Simulation summary

InAl11O17 [P63/mmc], +2% biaxial strain in the (10-10) plane / HSE06 hybrid DFT / calculated smallest direct gap 4.830 eV
Zn3Al2Se6 [R3] / GW (G0W0 from r2SCAN) / calculated smallest direct gap 3.233 eV
CaBaTi2O6 [P4mm] / GGA-PBEsol / calculated smallest direct gap 2.303 eV
PbTe$_2$ [Pa-3, cubic] / MN12-SX / calculated smallest direct gap 1.266 eV
C10H2F4O2S [P-1] / evGW@r2SCAN / calculated smallest direct gap 6.282 eV
Nb2Re2S7Te [Pm], +1.5% uniaxial strain along [010] / HISS / calculated smallest direct gap 1.615 eV / hole mass (harmonic mean over directions) 0.942 m_e
ordered Cd$_{0.25}$Zn$_{0.75}$O [R-3m, rhombohedral], +2% (0001) biaxial strain / HSE06 hybrid DFT / calculated smallest direct gap 1.909 eV / median energy of the optical transitions 8.790 eV [lab value: Cd0.25Zn0.75O (alloy, P63mc): band gap = 2.46 eV (film, near-band-edge luminescence)]
C$_8$H$_8$N$_{18}$O$_8$ [P-1, triclinic], +2% (001) biaxial strain / r2SCAN+D4 / calculated smallest direct gap 1.907 eV